Calculated properties

Lu2Pd2Sn (P4/mbm) / r²SCAN / bulk modulus 104 GPa
InPt₂Se₃ (#164) / r²SCAN / bulk modulus 52 GPa
Co₁₄FeMn (#65) / r²SCAN / bulk modulus 199 GPa
LiMgPdSb (F-43m) / r²SCAN / bulk modulus 79 GPa
GeNbSc (#139) / r²SCAN / bulk modulus 119 GPa
Al₈As₇Bi (#216) / r²SCAN+rVV10 / bulk modulus 72 GPa
Zn3Mo2O9 (P21/m) / r²SCAN / bulk modulus 51 GPa
AlCr₃ (#223) / r²SCAN / bulk modulus 88 GPa
SiTaTi (#70) / r²SCAN / bulk modulus 190 GPa
BiGd₂N (#129) / r²SCAN / bulk modulus 72 GPa
Ta₂₄VW₇ (#69) / r²SCAN / bulk modulus 219 GPa
AuO₂Sc (#166) / r²SCAN / bulk modulus 150 GPa
alpha-As₂BaZn₂ (#62) / r²SCAN+rVV10 / bulk modulus 62 GPa
C₂La₂Te (#15) / r²SCAN+rVV10 / bulk modulus 69 GPa
AsBiSe₂Te (#160) / r²SCAN+rVV10 / bulk modulus 35 GPa
LiO₆TaW (#113) / r²SCAN+rVV10 / bulk modulus 128 GPa
Ca₁₁F₁₂O₁₂Pb (#1) / r²SCAN / bulk modulus 92 GPa
O₁₄S₄Te (#14) / r²SCAN+rVV10 / bulk modulus 21 GPa
KTl(CN)₄ (potassium tetracyanothallate(III)) (#88) / r²SCAN+rVV10 / bulk modulus 14 GPa
Cu₃VSe₄ (copper vanadium selenide) (#121) / r²SCAN / bulk modulus 75 GPa
spinel magnesium chromite / r²SCAN+U+rVV10 / bulk modulus 191 GPa [experiment: bulk modulus = 182.5 GPa (normal spinel, literature compression study)]
Mg₂As₂O₇·2H₂O (#14) / r²SCAN / bulk modulus 60 GPa
SbTe₄Y₅ (#139) / r²SCAN+rVV10 / bulk modulus 65 GPa
O₆Sc₅ (#12) / r²SCAN+rVV10 / bulk modulus 170 GPa
CuGa₃Hf₂ (#8) / r²SCAN / bulk modulus 135 GPa
GaSmTe₂ (#11) / r²SCAN+rVV10 / bulk modulus 56 GPa
TcFe8 (Fmmm) / r²SCAN / bulk modulus 181 GPa
beta-white phosphorus / r²SCAN+rVV10 / bulk modulus 10 GPa [experiment: P (black, Cmce): bulk modulus = 30 GPa]
CoRhAs (Pnma) / r²SCAN / bulk modulus 203 GPa
Mg₃Rh₄Sn (#229) / r²SCAN / bulk modulus 150 GPa
F₆RuSr (#2) / r²SCAN / bulk modulus 51 GPa
LaTi2Ir2 (I4/mmm) / r²SCAN / bulk modulus 142 GPa